Computed values

magnesium telluride (MgTe) (space group F4̄3m), P = 1.5 GPa
functional: BLYP
hole effective mass mh* harmonically averaged over directions: 0.434 mₑ

niobium arsenide (NbAs) (space group I4₁md)
functional: r²SCAN
mean atomic volume: 17.6 Å³/atom
experiment: volume 17.39 Å³/atom (diffraction)

skippenite (Bi₂Se₂Te) (space group R3̄m), +3% (112̄0) biaxial strain
functional: rev-vdW-DF2
mean atomic volume: 32.1 Å³/atom
experiment: unstrained Bi2Se2Te (R-3m): volume 29.43 Å³/atom (diffraction)

Ti₅Pd₂NiSi₈ (space group Pm), +1% (001) biaxial strain
functional: r²SCAN
D(E) averaged from about 0.4 eV below to about 0.4 eV above EF: 0.430 states/eV per atom
total energy per atom referenced to zero strain: 1.857 meV per atom
mean in-plane stress σ∥ (positive = tensile): 2.233 GPa

MnPdO₄ (space group C2/m)
functional: rev-vdW-DF2
max. atomic spin moment ms: 2.786 μ_B

C2Cl3N (space group Cmc21), at 3 GPa
functional: r²SCAN
CBM effective mass: 1.22 mₑ

Pb₂ZnS₂Se (space group Cmc2₁), -1.5% (001) biaxial strain
functional: evGW0@PBEsol
calculated direct band gap: 2.091 eV

LiPrS₂ (space group R3̄m)
functional: MACE-MPA-0 (machine-learned potential)
lowest optical phonon frequency at Γ (imaginary shown as negative): 80.47 cm⁻¹

In₂B₂Al₃As₇ (space group R3m)
functional: r²SCAN
E_form: -0.16 eV/atom

neptunium monotelluride (NpTe) (space group Fm3̄m)
functional: HSE06
net spin moment: 2.26 μ_B/atom

ordered HgS₀.₅Te₀.₅ (space group R3m)
functional: r²SCAN
density: 7.579 g/cm3
average distance from each atom to its closest neighbor: 2.664 Å
a-axis length: 4.424 Å
c: 43.50 Å
mean bond length between the Hg site and its 4 nearest neighbours: 2.718 Å

RbKSrCr2O8 (space group R3m)
functional: HSE06
calculated direct band gap: 4.664 eV

Co₃Zn₂Sn (space group P3̄m1)
functional: r²SCAN
D(E) averaged from about 0.2 eV below to about 0.2 eV above EF: 0.403 states/eV per atom

Nb8Mn (space group I4/mmm)
functional: HSE12s
D(E) averaged from about 0.2 eV below to about 0.2 eV above EF: 0.971 states/eV per atom

Ti₈NiHg₃ (space group P4/mmm)
functional: r2SCAN+rVV10
mean atomic volume: 17.0 Å³/atom

AuCd₂SnBi (space group P3m1)
functional: AM05
optical reflectivity at a wavelength of 589 nm: 82.71 %
RI at 589 nm: 1.344
absorption index k at 589 nm: 5.060
RI at 193 nm: 0.523
absorption index k at 193 nm: 1.611

BeAu2GeSe4 (space group Ama2), on the lattice of BeAg2GeSe4
functional: r²SCAN
D(E) averaged from about 0.4 eV below to about 0.4 eV above EF: 0.370 states/eV per atom

Mg₂ZnO₃ (space group I4/mmm), -1% (100) biaxial strain
functional: rigid-ion Morse (force field)
total energy per atom referenced to zero strain: 2.141 meV per atom
mean in-plane stress σ∥ (positive = tensile): -3.687 GPa

Mg₂ZnAl (space group P2₁/m), P21/m ordering, 0% unlike pairs
functional: MACE-MPA-0 (machine-learned potential)
mean atomic volume: 19.1 Å³/atom

TiCo₇ (space group Fm3̄m), -2.25% (001) biaxial strain
functional: GGA-PBEsol
net spin moment: 0.99 μ_B/atom

carbon ditelluride (CTe₂) (space group Pbcn), P = 1.5 GPa
functional: LDA
hole effective mass mh* harmonically averaged over directions: 0.219 mₑ

RbTe (space group P6̄2m), P = 2 GPa
functional: GLLB-SC
hole effective mass mh* harmonically averaged over directions: 1.339 mₑ

NaScTe₂ (space group R3̄m)
functional: r²SCAN
mean atomic volume: 28.9 Å³/atom

MgCeNi₂P₂ (space group P3̄m1)
functional: r²SCAN
mean atomic volume: 15.6 Å³/atom